Computed values

| Crystal | Symmetry | Functional | Average volume per atom [Å3/atom] | measured |
|---|---|---|---|---|
| Ga2AlNAs2 | Imm2, orthorhombic | GGA-PBEsol | 18.0 | - |
| C40 NbSi2 | P6422 | GGA-PBE | 14.7 | volume = 14.60 Å³/atom (diffraction) |
| TiNiSi4 | P4/mmm | MACE-MPA-0 (machine-learned potential) | 14.9 | - |
| Rb2Pt3S4 | Fmmm, orthorhombic | GGA-PBEsol | 24.7 | volume = 25.59 Å³/atom (diffraction) |
| TlSbSn2O6 | Amm2, orthorhombic | GGA-PBEsol | 13.8 | - |
| ordered Hf0.5Ti0.5O2 | P2/c, monoclinic | SevenNet-0 (machine-learned potential) | 13.0 | - |
| AlB3N2P2 | Cm, monoclinic | PET-OMAD-S+D3(BJ) (machine-learned potential) | 11.8 | - |
| Sn2GeSiO8 | P2/m, monoclinic | rigid-ion Morse (force field) | 10.4 | - |